r2SCAN meta-GGA predicts that ZrScRh10 in C2/m (-2.25% uniaxial strain along [100]) has a unit-cell parameter a of 7.548 Å, a lattice parameter b of 7.777 Å, a c lattice constant of 6.233 Å, a D_calc of 11.10 g/cm3, a mean nearest-neighbor separation of 2.676 Å and a smallest first-neighbour distance of zirconium of 2.709 Å.
r2SCAN meta-GGA predicts that Rh₄Ni in I4/m (pressure: 2.5 GPa) has a unit-cell parameter a of 5.908 Å, a c lattice constant of 3.730 Å, a D_calc of 12.00 g/cm3, a mean nearest-neighbor separation of 2.623 Å, a smallest first-neighbour distance of nickel of 2.634 Å and a longest Ni bond length in the first coordination shell of 2.639 Å.
r2SCAN meta-GGA gives Sc4InAl in Amm2 a unit-cell parameter a of 6.237 Å, a lattice parameter b of 4.968 Å, a c lattice constant of 8.585 Å, a D_calc of 4.015 g/cm3, a mean nearest-neighbor separation of 2.922 Å and a mean interatomic distance between aluminum and its 11 nearest neighbouring atoms of 3.117 Å.
Experimentally, TaIr3 (Pm-3m) at ambient pressure has a = 3.889 Å (diffraction) and a density of 20.6 g/cm³ (approximate). r2SCAN meta-GGA gives L12 TaIr3 in Pm-3m (at 8 GPa) a unit-cell parameter a of 3.870 Å, a D_calc of 21.70 g/cm3, a mean nearest-neighbor separation of 2.737 Å, a smallest first-neighbour distance of iridium of 2.737 Å, a longest Ir bond length in the first coordination shell of 2.737 Å and a volume change of -2.147 %.
r2SCAN meta-GGA predicts that K2HfNbO6 in Fm-3m has a unit-cell parameter a of 8.145 Å, a D_calc of 5.478 g/cm3 and a mean nearest-neighbor separation of 2.177 Å.
DFT (PBEsol) predicts that Ge₂STe in Cm (biaxial ε_∥ = -1%, (001) plane) has a unit-cell parameter a of 7.058 Å, a lattice parameter b of 3.941 Å, a c lattice constant of 6.839 Å, a D_calc of 5.627 g/cm3, a mean nearest-neighbor separation of 2.601 Å and a smallest first-neighbour distance of tellurium of 2.805 Å.
r2SCAN meta-GGA gives MgTi in Cmme a unit-cell parameter a of 3.943 Å, a lattice parameter b of 4.219 Å, a c lattice constant of 9.348 Å, a D_calc of 3.082 g/cm3 and a mean nearest-neighbor separation of 2.825 Å.
r2SCAN meta-GGA predicts that Zr₂PtPd in Amm2 has a unit-cell parameter a of 4.305 Å, a lattice parameter b of 3.408 Å, a c lattice constant of 10.40 Å, a D_calc of 10.53 g/cm3 and a mean nearest-neighbor separation of 2.793 Å.
rVV10 predicts that Sn₂Se₃ in P3̄m1 has a unit-cell parameter a of 4.095 Å, a c lattice constant of 9.448 Å, a D_calc of 5.740 g/cm3 and a mean nearest-neighbor separation of 2.851 Å.
DFT (PBEsol) gives TiCu₄Al₃ in I4/mmm a unit-cell parameter a of 4.022 Å, a c lattice constant of 13.00 Å, a D_calc of 6.049 g/cm3 and a mean nearest-neighbor separation of 2.539 Å.
r2SCAN meta-GGA predicts that SrZn₂F₆ in C2/m (biaxial ε_∥ = +2.4%, (001) plane) has a unit-cell parameter a of 10.43 Å, a lattice parameter b of 4.107 Å, a c lattice constant of 7.360 Å, a D_calc of 4.098 g/cm3, a mean nearest-neighbor separation of 2.046 Å and a smallest first-neighbour distance of zinc of 1.938 Å.
In experiments on unstrained Y2O3 (phase not stated), the density is 5.061 g/cm³ (single crystal, 108 K). r2SCAN meta-GGA gives hexagonal Y₂O₃ in P3̄m1 (uniaxial strain ε = +1.5% along [11̄00]) a unit-cell parameter a of 3.688 Å, a c lattice constant of 5.838 Å, a D_calc of 5.525 g/cm3, a mean nearest-neighbor separation of 2.267 Å, a smallest first-neighbour distance of yttrium of 2.201 Å and a longest Y bond length in the first coordination shell of 2.635 Å.
DFT (PBEsol) predicts that Sn₄GeTe₅ in R3̄m has a unit-cell parameter a of 4.388 Å, a c lattice constant of 53.90 Å, a D_calc of 6.572 g/cm3 and a mean nearest-neighbor separation of 3.092 Å.
In experiments on Ca4Bi6O13 (Amm2), a = 7.206 Å (X-ray diffraction, on the paper's own axes). HSE06 hybrid DFT predicts that Ca₄Bi₆O₁₃ in Amm2 (pressure: 15 GPa) has a unit-cell parameter a of 6.993 Å, a lattice parameter b of 16.30 Å, a c lattice constant of 5.649 Å, a D_calc of 8.367 g/cm3, a mean nearest-neighbor separation of 2.104 Å and a smallest first-neighbour distance of oxygen of 1.997 Å.
HSE06 hybrid DFT predicts that Li₂InAlSeS₃ in P1 (biaxial ε_∥ = -1.6%, (001) plane) has a unit-cell parameter a of 5.590 Å, a lattice parameter b of 5.646 Å, a c lattice constant of 6.771 Å, a D_calc of 3.154 g/cm3, a mean nearest-neighbor separation of 2.342 Å and a smallest first-neighbour distance of lithium of 2.410 Å.
Experiment gives Mg2TiO4 (Fd-3m) a density of 3.53 g/cm³ (298 K). r2SCAN meta-GGA predicts that Mg₂TiO₄ in P3̄m1 has a unit-cell parameter a of 6.000 Å, a c lattice constant of 5.083 Å, a D_calc of 3.363 g/cm3, a mean nearest-neighbor separation of 1.886 Å, a smallest first-neighbour distance of magnesium of 1.996 Å and a longest Mg bond length in the first coordination shell of 2.202 Å.